Computed values

PdSn(11-20) surface [P63/mmc, #194], 8.1 Å thin film
functional: DFT-r2SCAN
remark: doubtful
density of states within about 0.2 eV of the Fermi energy: 0.516 states/eV per atom

GaAlBAs3 [Imm2, #44]
functional: DFT (LDA)
remark: doubtful: it includes the strain energy of another functional's geometry
ΔH_f: -0.09 eV/atom

YPdGa2(010) surface [Cmcm, #63], 15.0 Å thin film
functional: vdW-DF3-opt1
remark: doubtful: it includes the strain energy of another functional's geometry
specific surface energy: 1.34 J m⁻²

Cu2CdSiS2Se2 [C2], Bi substituting for Cd, 1 in 4
functional: PET-OMat-S+D3(BJ) (machine-learned potential)
energy of substitution: 1.67 eV

KBiSSe [R3m], (11-20) surface, 8.3 Å film
functional: DFT-HSE06
valence band maximum below the vacuum level: 4.84 eV

YHOSe [P21/m]
functional: DFT-HSE06
calculated lowest direct bandgap: 3.778 eV

FePtCu2 [I-4m2]
functional: DFT-PBEsol
polycrystalline P-wave velocity: 4.778 km s⁻¹
aggregate shear-wave velocity V_S: 2.297 km s⁻¹
Debye temperature from elastic constants: 331.8 K

VNiSi(100) surface [Pnma, #62], 8.9 Å thin film
functional: DFT-PBEsol
spin polarization near E_F: -5.44 %
maximum local spin moment: 1.234 μB

YbNi4P2(001) surface [P42/mnm, #136], 5.3 Å thin film
functional: DFT-PBEsol
calculated band gap E_g: 0.00 eV
lab value: bulk YbNi4P2 (P42/mnm): band gap = 0 eV (a metal, no gap)

V2Ir3Al [P4/mmm, #123], Ge incorporated on the Al sublattice (Ge_Al), site fraction 1/4
functional: HSE12s
density of states within about 0.4 eV of the Fermi energy: 0.550 states/eV per atom

MgCuP(110) surface [F-43m, #216], 6.1 Å thin film
functional: optB88-vdW
E_vac − E_CBM: 3.78 eV

Ti2N2O [Cmc21, #36]
functional: SevenNet-0 (machine-learned potential)
ΔH_f: -1.86 eV/atom